{"compound": "monoclinic C3IN", "space_group": "P21/m", "system": "P = 1.5 GPa", "method": "HSE06+D3", "V/N [Å³/atom]": 19.7}
{"compound": "tetragonal InGaAl2N4", "space_group": "P-42m", "method": "LDA", "V/N [Å³/atom]": 11.6}
{"compound": "orthorhombic VRh", "space_group": "Pmma", "experiment": "VRh (P4/mmm): volume = 13.58 Å³/atom (diffraction)", "method": "HSE03", "V/N [Å³/atom]": 13.3}
{"compound": "InGa4N3As2", "space_group": "R3m", "method": "MACE-MPA-0 (machine-learned potential)", "V/N [Å³/atom]": 17.0}
{"compound": "rhombohedral ordered Sn0.125Si0.875", "space_group": "R3", "method": "PBEsol", "V/N [Å³/atom]": 19.3}
{"compound": "rhombohedral ScAlNAs", "space_group": "R3m", "method": "PBEsol", "V/N [Å³/atom]": 17.6}
{"compound": "trigonal ZrAg5O3", "space_group": "P31m", "method": "HSE06", "V/N [Å³/atom]": 15.8}
{"compound": "hexagonal NbAuAl", "space_group": "P63/mmc", "method": "LDA", "V/N [Å³/atom]": 16.1}
{"compound": "tetragonal ZrTi2CuN", "space_group": "P4/mmm", "method": "HSEsol+SOC", "V/N [Å³/atom]": 14.2}
{"compound": "rhombohedral ordered In0.5Al0.5N", "space_group": "R3m", "system": "ε_biax = -1.5% in the (10-10) plane", "method": "PBEsol", "V/N [Å³/atom]": 12.6}
{"compound": "NbRu2", "space_group": "P-6m2", "method": "HSE06", "V/N [Å³/atom]": 14.7}
{"compound": "orthorhombic PtPdGeSi", "space_group": "Pmn21", "method": "HSE06", "V/N [Å³/atom]": 15.5}
{"compound": "orthorhombic Cd3Hg2S4Te", "space_group": "Imm2", "system": "ε_biax = -1.5% in the (100) plane", "method": "PET-MAD-S 1.6 (machine-learned potential)", "V/N [Å³/atom]": 27.0}
{"compound": "tetragonal NaGaTe2", "space_group": "I-42d", "method": "SOGGA", "remark": "doubtful: it relaxed to a cell whose proportions differ from the given one's by over 8%", "V/N [Å³/atom]": 32.2}
{"compound": "monoclinic Mn2Fe", "space_group": "C2/c", "method": "r2SCAN", "V/N [Å³/atom]": 10.2}
{"compound": "InGaAl2SbAs3", "space_group": "Cm", "method": "r2SCAN", "V/N [Å³/atom]": 25.7}